Calculated properties

DFT-PBEsol run on HfNb2N3 (I4/mmm), -2% uniaxial strain along [001] finished: mean transverse normal strain = 0.300 %
DFT-PBE run on KCrS2 (R-3m), spins alternating (0001) planes finished: highest spin moment of any atom = 2.952 μ_B, E − E(FM start) = 0.01 meV per Cr atom [measured: KCrS2 (R-3m): ordered moment = 3.04 μB (for Cr, powder neutron diffraction)]
DFT (LDA) run on PdNi3Ge4 (Pm) finished: density of states within about 0.2 eV of the Fermi energy = 0.298 states/eV per atom
DFT-PBE run on rock-salt CrN (Fm-3m) (remark: not the ground state) finished: mean atomic volume = 9.1 Å³ per atom [measured: volume = 8.92 Å³/atom (diffraction)]
PW91 run on MoVS4, 2D form finished: theoretical electronic band gap = 0.00 eV
DFT-PBEsol run on Ga4Al3N4Sb3 (Cm) finished: ρ = 5.642 g/cm3, average nearest-neighbor distance = 2.098 Å, lattice parameter along the a axis = 11.53 Å, b-axis length = 3.213 Å, unit-cell parameter c = 12.44 Å, cell angle beta (conventional cell) = 94.08 degrees
PBEsol+U run on K2MnF4 (I4/mmm), -0.75% uniaxial strain along [110] finished: net magnetic moment μ = 0.00 μ_B/atom
PET-OMAD-S (machine-learned potential) run on ordered Ge1.5Si1.5N4 (Cc) finished: ΔEf = -0.71 eV/atom
PBE+D3(BJ) run on Al2SeS (P-6m2), P-6m2 order with 0% unlike pairs finished: E − E(P-6m2 order, 33% unlike pairs) = -0.225 meV atom⁻¹
DFT-r2SCAN run on CaZn3O4 (Pmm2) finished: ρ = 4.782 g/cm3, average nearest-neighbor distance = 2.008 Å, lattice parameter along the a axis = 3.388 Å, b-axis length = 6.874 Å, unit-cell parameter c = 4.475 Å
PBE+D3(BJ) run on HfSTe (P-6m2) finished: ΔEf = -1.04 eV/atom
PBE+U run on La2CdMnO6 (R-3) finished: ΔEf = -2.80 eV/atom
DFT-r2SCAN run on YSc3GaN5 (R3m) (remark: without LO-TO splitting) finished: highest-frequency Γ mode without LO–TO splitting = 658 cm⁻¹
DFT-r2SCAN run on TaWMo2As4 (Pmm2), on the lattice of TaWMo2P4 finished: density of states within about 0.4 eV of the Fermi energy = 0.417 states/eV per atom
DFT-PBE run on ordered Ta0.5Nb0.5O2 (Cmmm) (remark: doubtful: it includes the strain energy of another functional's geometry) finished: ΔEf = -2.55 eV/atom
PBE0@PBE run on InGa3TeSe3 (P3m1), -1.6% biaxial strain in the (0001) plane finished: theoretical smallest valence-to-conduction band gap at the same k-point = 2.034 eV
DFT (LDA) run on Mn2Co4GeSb (R-3m), -3% biaxial strain in the (0001) plane, other dimensions held (remark: doubtful) finished: density of states within about 0.2 eV of the Fermi energy = 0.816 states/eV per atom, spin polarization ratio near the Fermi energy = -31.12 %
DFT-PBE run on Pb2OFCl (Cmme), +1.6% biaxial strain in the (001) plane finished: maximum first-shell bond length around oxygen = 2.348 Å, strain along the (001) plane normal = -0.740 %
PET-OMat-S (machine-learned potential) run on ordered BaZr0.5Ti0.5O3 (Pmm2), +1.6% uniaxial strain along [100] finished: mean atomic volume = 14.5 Å³ per atom
GFN1-xTB (tight binding) run on TiS2 (P42/nmc), at 4 GPa (remark: doubtful) finished: mean atomic volume = 16.4 Å³ per atom [measured: TiS2 (C2/m) at ambient pressure: volume = 39.12 Å³/atom (diffraction)]
LDA (VWN) run on PbGe2SnTe5 (P3m1), +2% biaxial strain in the (0001) plane (remark: doubtful) finished: density of states within about 0.2 eV of the Fermi energy = 0.503 states/eV per atom
DFT-r2SCAN run on TaCrN2 (P4/mmm) finished: mean atomic volume = 10.1 Å³ per atom
DFT-PBEsol run on TaS2, 2D form finished: lowest q = 0 optical phonon frequency ν_opt (minus sign if imaginary) = 224.4 cm⁻¹
B3LYP run on tetragonal BaTiO3 (P4mm), -4.5% uniaxial strain along [001] finished: theoretical smallest valence-to-conduction band gap at the same k-point = 3.816 eV [measured: unstrained BaTiO3 (tetragonal, P4mm): smallest direct gap = 3.05 eV (single crystal, 298 K, from k^2 extrapolation, optical absorption edge)]